With PBE, we obtain for a 2D slab of ordered Cd0.5Hg0.5Br2 a mean distance to the nearest neighbour of 2.834 Å, a height between the outermost atoms of 3.172 Å, a lattice constant a of 4.096 Å, a lattice constant b of 7.112 Å and a mean distance from the Br site to its 3 nearest neighbours of 2.847 Å.
Calculations on monoclinic Ge2Si in Pm with r2SCAN yield a shortest distance from Si to another atom of 2.354 Å.
With PBE, we obtain for rhombohedral TaNb2VN4 in R3m (at 4.5 gigapascals) a change in volume of -1.457 %.
Calculations on Cr2PBr2I in Pmm2 with PET-OMat-S (machine-learned potential) (remark: doubtful: it includes the strain energy of another functional's geometry) yield a formation energy of -0.37 eV per atom.
With MACE-MPA-0 (machine-learned potential), we obtain for monoclinic Hf3SnO8 in P2/m a formation energy of -3.23 eV per atom.
Calculations on trigonal Cs2TiF6 (caesium hexafluorotitanate) in P-3m1 (+0.75% biaxial strain parallel to (0001)) with PET-OMat-S+D3(BJ) (machine-learned potential) yield an energy relative to the unstrained cell of 0.326 meV/atom and a mean in-plane stress, positive in tension of 0.370 GPa.
With PBE+SOC, we obtain for fcc nickel a density of states within about 0.2 eV of the Fermi level of 1.675 states/eV per atom, a mean Fermi velocity of 2.808 10⁵ m/s and a largest spin moment on one atom of 0.688 μB. In the lab, it shows an ordered moment of 0.62 μB (for Ni, neutron scattering).
With PBE+D3(BJ), we obtain for trigonal MoSTe in P3m1 (biaxially strained by +1% in the (0001) plane, cell otherwise fixed) a theoretical band gap of 0.00 eV.
With PET-OMat-S (machine-learned potential), we obtain for Cu3FeSi4 in R3 (remark: without LO-TO splitting) a highest zone-center phonon of 329 cm⁻¹.
With PET-MAD-S 1.6 (machine-learned potential), we obtain for monoclinic Zr4S5TeSe2 in Cm a volume of 25.5 Å³ per atom.
With r2SCAN+D4, we obtain for tetragonal SrAl4 in I4/mmm (-1.5% biaxial strain parallel to (110)) a density of states within about 0.2 eV of the Fermi level of 0.232 states/eV per atom.
Calculations on rhombohedral Pb5Zr3Ti2O15 (PZT 60/40) in R3m (-1.2% biaxial strain parallel to (0001)) with PBE yield a hole mass (harmonic mean over directions) of 0.776 m_e, an energy relative to the unstrained cell of 3.642 meV/atom and a mean in-plane stress, positive in tension of -3.202 GPa.
Calculations on orthorhombic Pb2ScTaO6 (lead scandium tantalum oxide) in Amm2 with MACE-MPA-0 (machine-learned potential) yield a lowest optical phonon at the zone centre (negative if imaginary) of 38.97 cm⁻¹.
With RPBE, we obtain for hexagonal MnSe (manganese(II) selenide) in P63/mmc (+2.4% biaxial strain parallel to (11-20)) (remark: not the ground state) a magnetic moment of 2.05 μB per atom.
With r2SCAN, we obtain for a 2D slab of ordered GeS0.5Se0.5 (remark: doubtful: it relaxed to a cell whose proportions differ from the given one's by over 8%) an electron affinity of 3.35 eV.
With PBE, we obtain for orthorhombic LuSc2N3 in Immm a volume of 12.2 Å³ per atom.
With r2SCAN, we obtain for cubic SnBi in Fm-3m (remark: without LO-TO splitting) a highest zone-center phonon of 68 cm⁻¹.
With PBEsol, we obtain for trigonal LaLuO3 (lanthanum lutetium oxide) in P3m1 a shear modulus (Hill average) of 30.29 GPa, a Young's modulus (Hill average) of 84.64 GPa, an elastic constant C11 of 225.2 GPa, an elastic constant C12 of 157.6 GPa and an elastic constant C13 of 90.87 GPa.
With PBE+U, we obtain for cubic cesium manganese trifluoride (remark: not the ground state) a Poisson's ratio (Hill average) of 0.286, a longitudinal speed of sound in a polycrystal of 4.528 km/s, a transverse speed of sound in a polycrystal of 2.480 km/s and an elastic Debye temperature of 320.1 K.
Calculations on orthorhombic Co6GeSi5 in Pmm2 with PBEsol yield a volume of 11.1 Å³ per atom.
Calculations on Pb5Se2Te3 in C2/m (+1% biaxial strain in the (001) plane) with GFN1-xTB (tight binding) yield a volume of 28.8 Å³ per atom.
Calculations on cubic strontium dichloride with PBE yield a lowest optical phonon at the zone centre (negative if imaginary) of 125.9 cm⁻¹, a mean electronic relative permittivity of 2.879, a long-wavelength refractive index (mean over directions) of 1.697 and a birefringence (extraordinary less ordinary index) of 0.000. Experiment gives it an electronic permittivity of 2.7 (fluorite, 80 K) and a refractive index of 1.65 (at 589 nm).
Calculations on rhombohedral KO3Br in R3m (+2.4% axial strain in the [1-100] direction) with PBE yield a density of 2.959 g/cm³, a mean distance to the nearest neighbour of 1.930 Å, a shortest distance from Br to its first shell of neighbours of 1.691 Å, a longest distance from Br to its first shell of neighbours of 1.693 Å and a mean transverse strain of -0.708 %. Measurements on unstrained KO3Br (R3m) find a density of 3.27 g/cm³.
With MACE-MPA-0 (machine-learned potential), we obtain for AgSbTi2O6 in R3 (-1.5% biaxial strain in the (0001) plane) (remark: doubtful: it relaxed to a cell whose proportions differ from the given one's by over 8%) a volume of 14.6 Å³ per atom.